crystal & space group & system & functional & result & experimental value \\
\hline
ordered HfS$_{0.5}$SeTe$_{0.5}$ & P3m1, #156 & -2.4% biaxial strain parallel to (0001) & DFT-LDA & density of states within about 0.2 eV of the Fermi level 0.231 states/eV per atom & - \\
rock salt germanium monoselenide & Fm$\bar{3}$m, #225 & - & MACE-MPA-0 (machine-learned potential) & volume 22.7 Å³ per atom & GeSe (Pnma): volume 22.57 Å³/atom (diffraction) \\
Co$_{3}$Pd$_{2}$ & R$\bar{3}$m, #166 & +1.6% (001) biaxial strain, out-of-plane dimension fixed & DFT-LDA & density of states within about 0.2 eV of the Fermi level 1.066 states/eV per atom; spin polarisation near the Fermi level -70.63 %; largest spin moment on one atom 1.849 μB & - \\
ordered In$_{0.5}$Ga$_{0.5}$P$_{0.5}$Sb$_{0.5}$ & Pmm2, #25 & -1.6% biaxial strain parallel to (010) & DFT (PBEsol) & energy relative to the unstrained cell 5.109 meV/atom; mean in-plane stress, positive in tension -1.866 GPa & - \\